Calculated properties

r2SCAN run on hexagonal Rh₂YZn₃ (space group P6/mmm), neutral V_Zn defect, 36-atom cell, chemical potentials of the pure elements finished: energy of formation = 2.0 eV
r2SCAN run on trigonal Al₃CoNiPtZr₃ (space group P3), neutral V_Zr defect, 27-atom cell, chemical potentials of the pure elements finished: energy of formation = 3.8 eV
r2SCAN+rVV10+SOC run on monoclinic Pt₂Sb₃Sn (space group Pm), Pb_Sb defect (site 3 of 3), doped with 16.7% lead finished: D(E) averaged from about 0.4 eV below to about 0.4 eV above EF = 0.290 states/eV per atom
PBEsol run on trigonal Cu₂NiZn₃ (space group P3̄m1), neutral Ni_Zn defect (next to 5 Cu and 3 Ni), 36-atom cell, chemical potentials of the pure elements (remark: doubtful) finished: energy of formation = 0.4 eV
HSE06 run on Cu2HgSnS4 (space group I-42m), Ga substituting for Sn, 1 in 4 finished: calculated width of the largest electronic gap close to EF = 0.882 eV, calculated HOMO-LUMO energy gap ΔEHL = 0.000 eV [experimental value: undoped Cu2HgSnS4 (I-42m): band gap 0.9 eV (powder, diffuse reflectance)]
GW (G0W0@r2SCAN) run on monoclinic Bi₂IInSe₄ (space group C2/m) finished: calculated width of the largest electronic gap close to EF = 1.837 eV, calculated HOMO-LUMO energy gap ΔEHL = 1.837 eV
LDA run on rhombohedral BNbSe (space group R3̄m), neutral V_B defect, 24-atom cell, chemical potentials of the pure elements (remark: doubtful: it includes the strain energy of another functional's geometry) finished: energy of formation = 2.7 eV
revTPSS run on BiSb₃SeTe₅, Pb_Sb defect (site 2 of 3) in a sheet, 1 in every 6 substituted finished: calculated width of the largest electronic gap close to EF = 0.717 eV, calculated HOMO-LUMO energy gap ΔEHL = 0.000 eV
LDA run on LiBeAs (space group P63mc), neutral Be-on-Li antisite, 72-atom cell (remark: doubtful) finished: total magnetization of the cell = 0.001 Bohr magnetons, maximum local spin moment = 0.000 Bohr magnetons
r2SCAN run on Y6SiS5 (space group C2/m), In substituting for Y (site 1 of 2), 1 in 18 finished: D(E) averaged from about 0.4 eV below to about 0.4 eV above EF = 0.331 states/eV per atom
HSE06 run on Zr6NO (space group P-31c), neutral Zr vacancy, 32-atom cell, from the pure elements (remark: doubtful: it includes the strain energy of another functional's geometry) finished: energy of formation = 3.6 eV
r2SCAN run on chalcopyrite zinc germanium phosphide finished: elastic stiffness coefficient c44 = 71.17 GPa, Poisson's ratio (Hill) = 0.231, polycrystalline longitudinal sound velocity = 6.158 km s⁻¹, S-wave velocity of the polycrystalline material = 3.643 km s⁻¹, Debye temperature (elastic) = 443.4 K [experimental value: Debye temperature 428 K (tetragonal, single crystal)]
SevenNet-0 (machine-learned potential) run on CrIr2Rh (space group I4/mmm), neutral Cr vacancy, 32-atom cell, from the pure elements finished: energy of formation = 2.4 eV
SevenNet-l3i5 (machine-learned potential) run on Ta3B2 (space group P4/mbm), W substituting for Ta (12-fold site), 1 in 18 finished: energy of substitution = 0.1 eV
rev-vdW-DF2 run on orthorhombic La₂Pd₅Pt (space group Pbam), neutral La_Pd defect (site 3 of 3), 32-atom cell, chemical potentials of the pure elements (remark: doubtful: it includes the strain energy of another functional's geometry) finished: energy of formation = 1.2 eV
WC run on hexagonal Ag₅CuSr₆Zn₆ (space group P6̄2m) (remark: doubtful: it includes the strain energy of another functional's geometry) finished: ΔEf = -0.2 eV/atom
GW (G0W0@r2SCAN) run on cubic cadmium hexafluorozirconate (space group Fm3̄m), (001) surface, 4.2-Å-thick slab finished: calculated minimum direct band gap = 9.507 eV
PBEsol run on Nb3WMo2, (001) film, about 14 Å thick ({110} on the underlying cubic axes), with Ta for the outermost Mo finished: D(E) averaged from about 0.2 eV below to about 0.2 eV above EF = 0.801 states/eV per atom
PET-OMAD-S (machine-learned potential) run on tetragonal Ga₅YZn (space group P4/mmm), Sn_Ga defect (11-fold site), 1 in every 20 substituted finished: energy of substitution = 0.3 eV
LDA run on monoclinic ordered GaAs₀.₅Sb₀.₅ (space group Cm), Pb_Ga defect (site 4 of 8), 1 in every 24 substituted (remark: doubtful: it includes the strain energy of another functional's geometry) finished: energy of substitution = 1.2 eV
r2SCAN+D3(BJ) run on orthorhombic CaMo₂O₄ (space group Cmcm), neutral V_Ca defect, 42-atom cell, chemical potentials of the pure elements finished: energy of formation = 3.2 eV
r2SCAN-L run on rhombohedral ordered Ta₀.₅Nb₀.₅C (space group R3m), neutral V_C defect (site 2 of 2), 28-atom cell, chemical potentials of the pure elements (remark: doubtful: it includes the strain energy of another functional's geometry) finished: energy of formation = 2.2 eV
HSE06 run on β-erbium disilicate, (110) surface, 5.3-Å-thick slab finished: VBM depth below vacuum = 7.3 eV
r2SCAN run on monoclinic Ag₃CsSe₂ (space group C2/m), (100) surface, 7.6-Å-thick slab finished: VBM depth below vacuum = 3.8 eV